formula; space group; system; method; remark; result; lab value
LiAg3; I4/mmm, No. 139; -; AM05; -; "average DOS within approximately ±0.2 eV of the Fermi level 0.284 states/eV per atom; average electron speed at the Fermi level 11.05 10⁵ m/s"; -
GeSiO4; C2; -3.6% biaxial strain in the (001) plane; HSE06@PBE; -; theoretical E_gap 6.09 eV; -
SnAs2Se4; -; isolated sheet; PET-OMat-S (machine-learned potential); doubtful: it includes the strain energy of another functional's geometry; formation energy from the elements -0.17 eV atom⁻¹; -
lead zirconate; Amm2, No. 38; -1.5% uniaxial strain along [010]; DFT (PBEsol); -; "a-axis length 4.134 Å; cell length b 5.776 Å; unit-cell edge length c 6.035 Å; mass density 7.985 g/cm³; average nearest-neighbor distance ⟨dNN⟩ 2.096 Å; distance from lead to the closest atom in its first coordination shell 2.364 Å"; "PbZrO3 (Amm2): a = 4.134, b = 5.89, c = 5.897 Å (diffraction, on the paper's own axes); unstrained PbZrO3 (Pbam): density = 8.3 g/cm³"
CoNi2TeO6; R3; -; MACE-MPA-0 (machine-learned potential); -; "second-order elastic constant C44 56.29 GPa; polycrystalline Poisson's ratio ν (Hill average) 0.323; polycrystalline longitudinal sound velocity 6.558 km s⁻¹; S-wave velocity of the polycrystalline material 3.351 km s⁻¹; ΘD (elastic) 503.4 K"; -
SnPbZrHfO6; Imm2; -; DFT (PBEsol); -; volume 14.1 Å^3/atom; -
Na3NbSe4; I-43m, No. 217; -; DFT (PBEsol); -; ne − no 0.000; -
ordered WS0.5Se1.5; P3m1, No. 156; -; PBE+D3(BJ); -; volume 19.2 Å^3/atom; -
Mg4SnSiO8; F-43m, No. 216; -; DFT-LDA; -; K0 165 GPa; -
HfTa2Nb2C5; Imm2; -; DFT (PBE); -; average DOS within approximately ±0.2 eV of the Fermi level 0.296 states/eV per atom; -
PdNi6; Immm, No. 71; +1.6% biaxial strain in the (010) plane; PET-OMat-S (machine-learned potential); -; "E(ε) − E(0) 3.226 meV/atom; half-trace of the in-plane stress tensor (compression negative) 2.648 GPa"; -
Co4Fe2InGe; P4/nmm, No. 129; -; PET-OMat-S (machine-learned potential); -; "GH 61.29 GPa; Hill Young's modulus EH 164.1 GPa; second-order elastic constant C11 268.4 GPa; second-order elastic constant C12 80.69 GPa; second-order elastic constant C13 154.2 GPa; second-order elastic constant C33 206.9 GPa"; -
Ag4ClI3; P3m1; -; PBE+D3(BJ); -; formation energy from the elements -0.39 eV atom⁻¹; -
SnGeSe4; P-3m1; -; DFT-LDA; doubtful: it relaxed to a cell whose proportions differ from the given one's by over 8%; K0 50 GPa; -
BaSrHfTiO6; Pmm2, No. 25; -4.5% biaxial strain in the (001) plane; DFT-LDA; -; "a-axis length 5.373 Å; cell length b 5.377 Å; unit-cell edge length c 4.317 Å; mass density 7.287 g/cm³; average nearest-neighbor distance ⟨dNN⟩ 2.030 Å; distance from hafnium to the closest atom in its first coordination shell 1.982 Å"; -
In2S2Te; I4_1md, No. 109; -; SevenNet-0 (machine-learned potential); without LO-TO splitting; highest optical phonon frequency at Γ 306 cm-1; -
TaSiC2; R3m; -0.8% uniaxial strain along [1-100]; DFT (r2SCAN); -; "a-axis length 3.185 Å; unit-cell edge length c 16.62 Å; mass density 7.910 g/cm³; average nearest-neighbor distance ⟨dNN⟩ 1.955 Å; distance from tantalum to the closest atom in its first coordination shell 2.044 Å; largest Ta–ligand distance in the first coordination shell 2.176 Å"; -
HfSn3O8; P2/m; on the lattice of HfTi3O8; DFT (PBE); -; me* 0.32 mₑ; -
nickel oxide; P4_2/mnm, No. 136; -; WC; -; average DOS within approximately ±0.2 eV of the Fermi level 1.106 states/eV per atom; -
MoPt; P-3m1, No. 164; -; DFT (PBEsol); -; theoretical E_gap 0.00 eV; -
YGaPb; P-62m, No. 189; -; DFT (PBEsol); doubtful; average DOS within approximately ±0.2 eV of the Fermi level 0.526 states/eV per atom; -
Ag3Zn; Pm-3m; -; PET-OMAD-S (machine-learned potential); -; formation energy from the elements -0.05 eV atom⁻¹; -
CdSnSe2; P-6m2; at 3 GPa; r2SCAN+rVV10; -; ΔV/V0 -11.67 %; -
GeSnS3Se; P3m1, No. 156; on the lattice of TiSnS3Se; PBE+D3(BJ); doubtful: the gap is so narrow that the bands may be inverted; me* 0.38 mₑ; -